DFT results

DFT (PBE) run on wurtzite GaAs in P63mc finished: shear modulus (VRH average) = 38.96 GPa, Young's modulus E in the Hill approximation = 96.62 GPa, c11 = 119.5 GPa, c12 = 39.90 GPa, c13 = 25.31 GPa; vs measured: GaAs (F-43m): shear modulus 46.6 GPa, Young's modulus 117 GPa
PET-OMAD-S (machine-learned potential) run on Ta2W2Ge3Si5 in Pm finished: shear modulus (VRH average) = 134.6 GPa, Young's modulus E in the Hill approximation = 324.9 GPa, Poisson's ratio (Hill) = 0.207, longitudinal wave velocity of the polycrystalline aggregate = 5.910 km s⁻¹, transverse acoustic velocity vT in polycrystalline form = 3.591 km s⁻¹, θD from elastic constants = 485.2 K
PET-OMat-S (machine-learned potential) run on In₃Ga₄AlAs₈ in Pm finished: shear modulus (VRH average) = 32.10 GPa, Young's modulus E in the Hill approximation = 80.61 GPa, Poisson's ratio (Hill) = 0.256, theoretical Vickers hardness (Hv, empirical model) = 4.848 GPa, longitudinal wave velocity of the polycrystalline aggregate = 4.416 km s⁻¹, transverse acoustic velocity vT in polycrystalline form = 2.531 km s⁻¹
DFT (PBE) run on In₂AlSb₃ in P3m1 (remark: doubtful) finished: shear modulus (VRH average) = 18.16 GPa, Young's modulus E in the Hill approximation = 47.38 GPa, c11 = 64.69 GPa, c12 = 34.10 GPa, c13 = 21.62 GPa, c33 = 78.89 GPa
GFN1-xTB (tight binding) run on B3 AlP finished: shear modulus (VRH average) = 37.89 GPa, Young's modulus E in the Hill approximation = 96.14 GPa, c11 = 102.5 GPa, c12 = 52.62 GPa, c44 = 50.14 GPa, Poisson's ratio (Hill) = 0.269
DFT (PBE) run on Hg₂Zn₂S₃Se in P3m1 finished: shear modulus (VRH average) = 20.22 GPa, Young's modulus E in the Hill approximation = 53.91 GPa, c11 = 76.25 GPa, c12 = 40.40 GPa, c13 = 36.83 GPa, c33 = 108.6 GPa
PET-OMAD-S (machine-learned potential) run on SnMoO₄F₂ in Pmmm finished: shear modulus (VRH average) = 69.05 GPa, Young's modulus E in the Hill approximation = 178.7 GPa
DFT (PBE) run on ScYN₂ in P4/mmm finished: shear modulus (VRH average) = 133.2 GPa, Young's modulus E in the Hill approximation = 318.4 GPa, c11 = 352.9 GPa, c12 = 77.52 GPa, c13 = 90.01 GPa, c33 = 346.3 GPa
SevenNet-l3i5 (machine-learned potential) run on Ni₃Sb in Pm3̄m finished: shear modulus (VRH average) = 56.49 GPa, Young's modulus E in the Hill approximation = 152.2 GPa, c11 = 231.7 GPa, c12 = 132.8 GPa, c44 = 61.77 GPa, Poisson's ratio (Hill) = 0.347
GFN1-xTB (tight binding) run on B6N5As in Cm finished: shear modulus (VRH average) = 238.5 GPa, Young's modulus E in the Hill approximation = 565.3 GPa, Poisson's ratio (Hill) = 0.185, theoretical Vickers hardness (Hv, empirical model) = 36.01 GPa, longitudinal wave velocity of the polycrystalline aggregate = 12.33 km s⁻¹
PBE+D3(BJ) run on Ge₃S₅Se in P3m1, on the lattice of Sn3S5Se finished: shear modulus (VRH average) = 11.45 GPa, Young's modulus E in the Hill approximation = 26.21 GPa, c11 = 64.78 GPa, c12 = 19.74 GPa, c13 = 2.48 GPa
MACE-MPA-0 (machine-learned potential) run on YMn₃Nb₃Ge₆ in P6mm finished: shear modulus (VRH average) = 76.54 GPa, Young's modulus E in the Hill approximation = 191.9 GPa, c11 = 212.8 GPa, c12 = 80.58 GPa, c13 = 78.08 GPa, c33 = 275.3 GPa